Computed values

formula & symmetry & system & expt. & theory & remark & result \\
\hline
Co₂FeMn & P4/mmm & - & - & DFT (PBE) & - & mean atomic volume 12 Å³/atom \\
PbGeO2 & P4/nmm & - & - & DFT (LDA) & - & calculated min. direct gap 1.489 eV \\
CuNi₂Co & R3m & - & - & r2SCAN+rVV10 & - & magnetic moment per atom 0.8 μB per atom \\
tetrarooseveltite (BiAsO₄) & - & - & volume = 12.58 Å³/atom (diffraction) & DFT (PBEsol) & - & mean atomic volume 13 Å³/atom \\
AlYAs₂ & P4/mmm & on the lattice of ScAlAs2 & - & DFT (LDA) & - & elastic tensor component C33 270.1 GPa; elastic tensor component C44 18.09 GPa; Poisson's ratio (Hill) 0.323 \\
Ti₃SrBa₂O₉ & Cmmm & +2.4% uniaxial strain along [100], other dimensions held & - & MACE-MPA-0 (machine-learned potential) & - & energy relative to the unstrained structure 6.988 meV atom⁻¹; uniaxial stress σ (positive in tension) 7.064 GPa \\
BiAgO₂ & R-3m & - & - & DFT (PBE) & without LO-TO splitting & highest-frequency Γ mode without LO–TO splitting 523 cm-1 \\
NbTaN & Cm & - & - & LAK & - & near-Fermi-level density of states (DOS, window half-width ≈ 0.2 eV) 0.329 states/eV per atom \\
Zn₄SSe₂Te & I-4 & +1.5% uniaxial strain along [100] & - & DFT (PBE) & - & c lattice constant 11.47 Å; crystallographic density Dx 4.971 g/cm³; average nearest-neighbor distance 2.452 Å; minimum distance from Te to its nearest neighbors 2.629 Å; d_max from Te to its first coordination shell 2.630 Å; average Poisson strain -0.531 % \\
TaLaPb₂O₆ & C2/m & - & - & DFT (PBEsol) & - & calculated band gap 1.8 eV \\
TaNbLi₂O₆ & R3 & - & - & DFT (LDA) & - & formation energy from the elements -3.0 eV atom⁻¹ \\
ZnSe & - & - & band gap = 2.7 eV (p-type) & PBE+D3(BJ) & - & calculated band gap 1.3 eV \\